Within r²SCAN, zinc-blende beryllium selenide (+1% biaxial strain in the (001) plane, other dimensions held) is found to have an energy relative to the unstrained cell of 1.967 meV/atom and a mean in-plane stress, positive in tension of 1.794 GPa.
ZrV2Al2 (P4/mbm) was studied in HSE, where its density of states within about 0.2 eV of the Fermi level equals 0.635 states/eV per atom.
HgMg3S2Te2 (P3m1) was studied in r²SCAN, where its mean electron effective mass equals 0.17 electron masses.
Within r²SCAN+D3(BJ), ReMo2S4SeTe (Cm) is found to have a mean distance from Mo to its 6 nearest neighbours of 2.470 Å and a mean distance from Re to its 6 nearest neighbours of 2.476 Å.
Within HSE, CsSnH (P2_1/m) (remark: without LO-TO splitting) is found to have a highest zone-center phonon frequency of 1545 cm⁻¹.
Within r²SCAN+D3(BJ), HOF (P2_12_12_1) (at 4 GPa) is found to have a lowest optical phonon at the zone centre (negative if imaginary) of 108.5 cm⁻¹.
YZrPb (P4/nmm) was studied in SevenNet-0 (machine-learned potential), where its elastic constant C44 equals 19.53 GPa, its Poisson's ratio (Hill average) equals 0.421, its longitudinal speed of sound in a polycrystal equals 3.327 km/s, its transverse speed of sound in a polycrystal equals 1.227 km/s and its elastic Debye temperature equals 137.7 K.
Al4B2As3Sb3 (P3m1) was studied in PET-OMat-S (machine-learned potential), where its bulk modulus equals 61 GPa.
Within WC, Cu3TaS2Te2 (Cmm2) (at 2 GPa) is found to have a calculated band gap of 1.2 eV.
LaPdMnGe2 (I-4m2) was studied in MACE-MPA-0 (machine-learned potential) (remark: without LO-TO splitting), where its highest zone-center phonon frequency equals 201 cm⁻¹.
BaGaAlSe4 (P4/nbm) (+1.5% biaxial strain in the (001) plane) was studied in GGA-PBEsol, where its lowest optical phonon at the zone centre (negative if imaginary) equals 33.34 cm⁻¹.
rhombohedral potassium metaniobate was studied in GGA-PBEsol, where its calculated band gap equals 2.2 eV.
Within r²SCAN+D3(BJ), Sr6AsN (C2/m) is found to have a density of states within about 0.2 eV of the Fermi level of 0.757 states/eV per atom.
Within TM, ZrAuSn2 (P4/mmm) (on the lattice of ZrAuGe2) is found to have a calculated band gap of 0.0 eV.
Within SOGGA, HfZrSnC (P63mc) is found to have a volume of 17 Å³ per atom.
In5N2PAs2 (R3m) was studied in DFT-LDA, where its density of states within about 0.2 eV of the Fermi level equals 0.121 states/eV per atom.
Within HISS+SOC, YAuSi (P6_3mc) is found to have a volume of 20 Å³ per atom. When it is measured, the volume is 20.03 Å³/atom (diffraction).
Within r²SCAN, Ba2SrCaCu (P4/mmm) is found to have a volume of 48 Å³ per atom.
LiScRhP (F-43m) was studied in r²SCAN, where its mean electron effective mass equals 0.39 electron masses.
Within AM05, InB4P5 (R3m) is found to have a calculated band gap of 0.0 eV.
Mo2C (molybdenum hemicarbide) (Pnnm) (on the lattice of Nb2C) was studied in PBEsol+DMFT, where its largest lasting moment of a d shell in the paramagnet equals 0.112 μB, its largest instantaneous moment of a d shell equals 1.776 μB and its mass enhancement of the quasiparticles equals 1.136.
Within r²SCAN, Pt4Al3Sn5 (P-43m) is found to have a bulk modulus of 124 GPa.
delafossite YCuO2 (R-3m) (-2% biaxial strain in the (11-20) plane) was studied in MACE-MPA-0 (machine-learned potential), where its energy relative to the unstrained cell equals 9.232 meV/atom and its mean in-plane stress, positive in tension equals -4.677 GPa.
TaW4 (R-3m) (+2% biaxial strain in the (11-20) plane) was studied in r²SCAN, where its volume equals 17 Å³ per atom.
AuInSTe (I2_12_12_1) was studied in N12, where its formation energy equals -0.1 eV per atom.
Within G0W0+BSE, Li3BrICl (Cc) is found to have a refractive index at 589 nm with excitons of 1.766.
FrNa2AsO4 (I-42m) was studied in TASK (remark: doubtful), where its hole mass (harmonic mean over directions) equals 1.540 m_e.
Rb2LiBi (Cmcm) (+1% biaxial strain in the (001) plane) was studied in GGA-PBEsol, where its volume equals 41 Å³ per atom.
Hg3Zn2Se5 (R3m) was studied in Stillinger-Weber (force field), where its volume equals 26 Å³ per atom.
Within DFT-LDA, Ru2O3 (diruthenium trioxide) (R-3c) is found to have a formation energy of -1.1 eV per atom.
TiMoGe2Si2 (Amm2) (-1% uniaxial strain along [001]) was studied in GGA-PBEsol (remark: without LO-TO splitting), where its highest zone-center phonon frequency equals 341 cm⁻¹.
Within MACE-MPA-0 (machine-learned potential), Sc2NO (R-3m) is found to have an elastic constant C44 of 121.3 GPa, a Poisson's ratio (Hill average) of 0.215, a longitudinal speed of sound in a polycrystal of 8.633 km/s, a transverse speed of sound in a polycrystal of 5.203 km/s and an elastic Debye temperature of 763.0 K.